Calculations on NbReMo₂S₈ (P6̄m2) with rVV10 yield a lowest q = 0 optical phonon frequency ν_opt (minus sign if imaginary) of 18.36 cm⁻¹.

Calculations on Sr₂LaNbO₆ (Pmm2) with MACE-MPA-0 (machine-learned potential) yield a heat of formation of -3.04 eV/atom.

Calculations on SrHgPBr (Pmm2) with LDA (remark: doubtful: it includes the strain energy of another functional's geometry) yield a heat of formation of -0.96 eV/atom.

Calculations on NiSe (Fm3̄m) (under 3 GPa) with PBE yield an elastic modulus C44 of 20.29 GPa, a Voigt-Reuss-Hill Poisson ratio ν_VRH of 0.361, a longitudinal sound velocity v_l (polycrystalline) of 4.886 km s⁻¹, a transverse wave speed c_T in a polycrystalline solid of 2.281 km s⁻¹ and a θ_D from elastic constants of 309.3 K.

Calculations on a 2D form of AlBSb₂ with PET-OMat-S (machine-learned potential) (remark: without LO-TO splitting) yield a highest optical phonon frequency at Γ of 643 cm⁻¹.

With LDA, we obtain for WMoS₃Te (P3m1) a theoretical band gap of 0.22 eV.

Calculations on HfSiC₂ (P6₃mc) ((0001)-plane biaxial strain: +0.8%) with SevenNet-0 (machine-learned potential) yield a strain energy per atom of 1.406 meV atom⁻¹ and an average of the two in-plane principal stresses (tension taken as positive) of 2.171 GPa.

With PET-MAD-S 1.6+D3(BJ) (machine-learned potential), we obtain for Sb₂SSeI₂ (P2₁/m) a volume per atom of 31.0 Å3/atom.

With PBEsol, we obtain for α-rhombohedral B (-1.5% [11̄00] uniaxial strain) a strain energy per atom of 2.275 meV atom⁻¹ and a uniaxial stress σ (positive in tension) of -6.632 GPa.

Calculations on SnO₂ (P3₂21) with mBJ (remark: doubtful) yield a hole effective mass (harmonic mean over directions) of 3.679 m₀.

Calculations on TaWMo₂N₂ (P2₁/m) with SevenNet-0 (machine-learned potential) yield a volume per atom of 12.4 Å3/atom.

Calculations on SnPtS₃Se (P3m1) with optB88-vdW yield a theoretical band gap of 0.52 eV.

When HfO2 (P21/c) is measured, the volume is 11.53 Å³/atom (diffraction). With LDA, we obtain for rutile HfO₂ a volume per atom of 12.1 Å3/atom.

Calculations on GeSi₄C₇ (P6̄) (strained +2.25% in shear between [112̄0] and [11̄00]) with PBE+D3(BJ) (remark: doubtful: the gap is so narrow that the bands may be inverted) yield an average electron effective mass of 0.07 m₀.

With r2SCAN+D3(BJ), we obtain for PtSeTe (P3m1) (+2% uniaxial strain along [1-100]) a lattice parameter a of 3.956 angstrom, a unit-cell edge length c of 5.052 angstrom, a calculated density of 9.873 g/cm3, a nearest-neighbor distance averaged over all atoms of 2.604 angstrom, a shortest Se–neighbor distance in the first coordination shell of 2.583 angstrom and a largest Se–ligand distance in the first coordination shell of 2.607 angstrom.

In the lab, WS2 (P63/mmc) shows a bulk modulus of 61 GPa. Calculations on 1T-WS₂ with rev-vdW-DF2 yield a bulk modulus B_0 of 51 GPa.

With PBEsol, we obtain for AlN (Fm3̄m) (constrained to the TiN lattice) a nearest-neighbor distance averaged over all atoms of 2.102 angstrom and an average distance from the Al site to its 6 nearest neighbors of 2.102 angstrom.

Calculations on Pb₂ZrTiO₆ (Cm) with BLYP yield a heat of formation of -2.55 eV/atom.

With PBE, we obtain for V₂Se₅ (Cmmm) (remark: doubtful: it includes the strain energy of another functional's geometry) a heat of formation of -0.28 eV/atom.

Calculations on In₈Se₇S (P3m1) (strained +0.75% in shear between [112̄0] and [0001]) with PBE+D3(BJ) yield a hole effective mass (harmonic mean over directions) of 0.112 m₀, a strain energy per atom of 0.054 meV atom⁻¹ and a shear component of the stress tensor of 0.080 GPa.

With PBEsol, we obtain for a 2D form of InS a lowest q = 0 optical phonon frequency ν_opt (minus sign if imaginary) of 42.32 cm⁻¹.

With PBEsol, we obtain for MgZn2Se3 (P3m1) (on the lattice of MgZn2S3) a nearest-neighbor distance averaged over all atoms of 2.352 angstrom and an average distance from the Se site to its 4 nearest neighbors of 2.363 angstrom.

Calculations on Sb (P6/mmm) with RPBE+D3 yield a DOS within ~0.2 eV of E_F of 0.560 states/eV per atom and an average Fermi velocity of 15.05 10⁵ m/s.

With PBE, we obtain for TiCoGe (P-62m) (-1.5% biaxial strain in the (0001) plane) a largest single-site spin moment (m_max) of 0.106 μB, a strain energy per atom of 4.716 meV atom⁻¹ and an average of the two in-plane principal stresses (tension taken as positive) of -3.662 GPa.